## Ho2ZnTiO6 [P21/c]
DFT-PBEsol results
remark: 4f levels left out
computed band gap: 2.28 eV

## Na7Lu3Ti2O12 [P2]
hybrid DFT (HSE06) results
electronic permittivity: 3.38
lowest optical vibration at Γ: 81 cm⁻¹
highest vibration at Γ, with the longitudinal shift: 673 cm⁻¹

## Li5Hg2Bi5 [P4mm]
r2SCAN+rVV10, for the best-conducting or the mean polarisation results
energy of the lowest plasmon for the best-conducting or the mean polarisation: 11.98 eV

## Ti2BN [Cmcm]
r2SCAN+rVV10 results
energy of formation: -1.50 eV per atom

## ScAl2C2 [P-3m1]
DFT (r2SCAN) results
computed band gap: 0.00 eV

## ScBC [P-6m2]
r2SCAN+rVV10 results
energy of formation: -0.70 eV per atom

## CaYS2 [R-3m]
r2SCAN+rVV10 results
volume: 21.6 Å³ per atom

## gamma-TeO2
DD-r2SCANH with spin-orbit coupling results
excess of the least direct gap over the band gap by DD-r2SCANH: 0.27 eV

## NbOI2 [P-1]
hybrid DFT (HSE06) results
computed band gap: 1.68 eV
experimental value: NbOI2 (C2): optical gap 1.74 eV (nanostructure, 100 nm, optical absorption)

## Tc2C [P-31m]
DFT (r2SCAN) results
volume: 11.7 Å³ per atom

## TlInSiF6 [P3m1]
r2SCAN+rVV10 results
net moment: 0.00 μB per atom

## Ba2CaLaSb3 [P3c1]
r2SCAN+rVV10 results
energy above competing phases: 29 meV/atom

## Ru2MoGa [Fm-3m]
DFT (r2SCAN) results
volume: 14.2 Å³ per atom

## Pb(BH4)2 [Pa-3]
hybrid DFT (HSE06) results
computed band gap: 4.49 eV

## BiOBr2 [C2/m]
r2SCAN+D4 results
volume: 24.5 Å³ per atom

## CsZnP [P4/nmm]
DFT (r2SCAN) results
electronic permittivity by r2SCAN: 7.75

## CuGa2Ge2P5 [C2]
DFT (r2SCAN) results
hole mass in the lightest direction: 0.15 mₑ
hole mass in the heaviest direction: 1.97 mₑ
density-of-states mass of the holes: 0.55 mₑ
holes' distance to the next band at their edge: 0.13 eV
holes' least distance to the next band, among the states near their edge: 0.08 eV
distance from the holes' edge to the other spin's: 0.00 eV

## RbI2Br [Pnma]
r2SCAN+rVV10 results
change of the mean refractive index with pressure: 96.67 10⁻³ per GPa
largest stress-optic coefficient: 93.31 per TPa
largest acousto-optic figure of merit for longitudinal sound: 419.15 10⁻¹⁵ s³/kg
largest Brillouin figure n⁷p²/ρv: 4243 10⁻⁹ m² s/kg

## Zr5Ge3B [P63/mcm]
DFT (r2SCAN) results
mean linear thermal expansion at 300 K in the full quasi-harmonic approximation by r2SCAN: 8.0 10⁻⁶/K
share of the other modes' expansion at 300 K that stiffening modes cancel, by r2SCAN: 0.0 %

## Zr2PCl2 [R-3m]
optB86b-vdW results
energy of formation: -1.68 eV per atom

## γ-GaSe [R3m]
an independent-particle absorption spectrum (r2SCAN, shifted to HSE06's gap) results
electronic permittivity by independent particles: 6.79
long-wave birefringence by independent particles: 0.089
long-wave refractive index by independent particles: 2.61
spread of the onset of absorption between polarisations: 1.12 eV
computed height of the onset of absorption above the band gap: 0.27 eV
experimental value: GaSe (phase not stated): electronic permittivity 6.55, size of the birefringence 0.373 (single crystal, negative uniaxial), refractive index 3 (at 514 nm)

## GeNb3Te3 [P63/m]
r2SCAN+rVV10 results
highest plasma frequency of any direction: 2.19 eV
ratio of the highest to the lowest plasma frequency: 1.62

## HgZn3O4 [C2]
hybrid DFT (HSE06) results
computed band gap: 2.17 eV

## CaCl2 [Fm-3m]
r2SCAN+rVV10 results
net moment: 0.00 μB per atom

## Hf2BBi [P-6m2]
r2SCAN+rVV10 results
volume: 19.6 Å³ per atom

## Rh2S3 [R-3c]
DFT (r2SCAN) results
energy of formation: -0.63 eV per atom
experimental value: Rh2S3 (Pbcn): formation enthalpy -262.8 kJ/mol (298 K)

## SbSe2 [P-3m1]
anisotropic Eliashberg theory in PBEsol results
superconducting temperature by anisotropic Eliashberg theory: 6.4 K

## K3H [P-3m1]
r2SCAN+rVV10 results
volume: 45.0 Å³ per atom

## RbI2O5F [Pc]
r2SCAN+rVV10 results
energy of formation: -0.91 eV per atom

## Rb2AuTl [I4/mmm]
DFT (r2SCAN) results
largest atomic moment: 0.46 μB
magnetisation: 0.00 T
size of the spin polarisation at Fermi level: 0.0 %
lead of parallel spins over the best other order: -97 meV per magnetic atom

## Ta2Mo2O11 [R-3m]
r2SCAN+rVV10, averaged at 300 K results
mean hole mass: 3.42 mₑ

## Ba3Hf3O6(BO3)2 [P-62m]
DFT (r2SCAN) results
net moment: 0.00 μB per atom